## BC<sub>3</sub>Sc<sub>3</sub>, thin film exposing the (110) face, thickness t ≈ 12 Å (ordered-cell indices), Mg substitution at the outermost Sc sites
PBEsol results
density of states within about 0.2 eV of the Fermi energy: 0.390 states/eV per atom

## CsRb2LaF6 (C2/m), (010) surface, 14.0 Å film
vdW-DF3-opt1 results
remark: doubtful: it includes the strain energy of another functional's geometry
surface energy γ: 0.2 J m-2

## Cr<sub>3</sub>V<sub>2</sub>W (Cmmm, no. 65)
PBEsol results
Debye temperature derived from elastic moduli: 468.0 K

## BaCa2Zn2Ga2 (R-3m), (11-20) surface, 9.1 Å film
PBEsol results
density of states within about 0.2 eV of the Fermi energy: 0.575 states/eV per atom

## S<sub>3</sub>Sc<sub>4</sub> (Cmmm, no. 65), point defect Va<sub>S</sub><sup>0</sup> (site 1 of 2), 28-atom simulation cell, Sc-rich chemical potentials
r2SCAN results
ΔE<sub>f</sub>: 0.7 eV

## Fe3AlGe (R-3m), (10-11) surface, 12.6 Å film
MACE-MPA-0 (machine-learned potential) results
surface energy γ: 1.6 J m-2

## germania (Pnma, no. 62), (1 0 0) facet, 9.7 Å thick
HSE12 results
conduction band minimum below the vacuum level: 3.4 eV

## AlAs<sub>2</sub>Zr<sub>6</sub>, thin film exposing the (10-10) face, thickness t ≈ 13 Å (ordered-cell indices), Hf substitution at the outermost Zr sites
LDA results
density of states within about 0.2 eV of the Fermi energy: 0.956 states/eV per atom

## W2MnB2 (P4/mbm), neutral H interstitial, 30-atom cell
HSEsol results
remark: not the ground state
density of states within about 0.4 eV of the Fermi energy: 0.262 states/eV per atom
electron spin polarization in an energy window around E<sub>F</sub>: 11.46 %
net spin magnetic moment per cell: 17.71 Bohr magnetons
largest local magnetic moment (spin contribution): 3.182 Bohr magnetons

## CoIrW<sub>2</sub> (P4/mmm, no. 123), point defect Va<sub>Ir</sub><sup>0</sup>, 32 atoms per supercell
HSE06 results
density of states within about 0.4 eV of the Fermi energy: 0.486 states/eV per atom

## ClF<sub>2</sub>NaSn (P2<sub>1</sub>/m, no. 11), (1 1 0) facet, 10.0 Å thick
PBEsol results
VBM depth below vacuum: 6.0 eV

## Ta2Se (P4/nmm), Ir substituting for Ta (13-fold site), 1 in 16
HSE06+D3(BJ) results
density of states within about 0.4 eV of the Fermi energy: 0.408 states/eV per atom

## CaSe<sub>3</sub>Sr<sub>2</sub> (Cmcm, no. 63)
MACE-MPA-0 (machine-learned potential) results
volume: 30 Å³/atom

## AsCr<sub>3</sub>Cu<sub>2</sub>S<sub>8</sub> (R-3m, no. 166), point defect Cr<sub>Cu</sub><sup>0</sup>, 28-atom supercell, referenced to the pure elements
MACE-MPA-0 (machine-learned potential) results
ΔE<sub>f</sub>: -0.1 eV

## calcium carbonate (P-1, no. 2), (0 0 1) facet, 18.7 Å thick
PBEsol results
calculated min. direct gap: 4.563 eV

## MgZn3O4 (Cmcm)
r2SCAN results
calculated min. direct gap: 1.915 eV
observed: Mg0.25Zn0.75O (alloy, wurtzite, P63mc): band gap 3.8 eV (film, 300 K, optical absorption)

## TiPtS4 (P-3m1), neutral S vacancy (site 1 of 4), 36-atom cell, from the pure elements
r2SCAN+D3(BJ) results
ΔE<sub>f</sub>: 2.4 eV

## Ag<sub>2</sub>Al<sub>2</sub>Zn<sub>3</sub> (C2/m, no. 12)
HSE06 results
density of states within about 0.4 eV of the Fermi energy: 0.265 states/eV per atom

## plutonium (Fddd, no. 70)
PBEsol results
volume: 17 Å³/atom
observed: Pu (P21/m): volume 20.04 Å³/atom (diffraction)

## fluorite-type PtSn2 (Fm-3m), (311) surface, 7.8 Å film
LDA results
remark: doubtful: it includes the strain energy of another functional's geometry
surface energy γ: 1.1 J m-2

## silicon carbide (R3m, no. 160), two-dimensional crystal, 1L
HSE06 results
electron band mass: 0.37 m_e

## Ca3Co4Ga2 (C2/m)
PET-OMat-S (machine-learned potential) results
arithmetic mean of the Voigt and Reuss shear moduli: 25.99 GPa
E<sub>VRH</sub>: 68.63 GPa
Poisson's ratio from the Hill-averaged bulk and shear moduli: 0.320
polycrystalline longitudinal sound velocity: 4.513 km/s
v<sub>t</sub> (polycrystal): 2.320 km/s
Debye temperature derived from elastic moduli: 290.2 K

## AgAuBa<sub>2</sub>Sb<sub>2</sub> (P-6m2, no. 187), point defect Ag<sub>Ba</sub><sup>0</sup>, 24-atom supercell, referenced to the pure elements
HSE06 results
remark: doubtful: it includes the strain energy of another functional's geometry
ΔE<sub>f</sub>: 3.8 eV

## CoCrV<sub>2</sub> (P4/mmm, no. 123), point defect Co<sub>Cr</sub><sup>0</sup>, 32-atom supercell, referenced to the pure elements
BEEF-vdW results
remark: doubtful: it includes the strain energy of another functional's geometry
ΔE<sub>f</sub>: 0.1 eV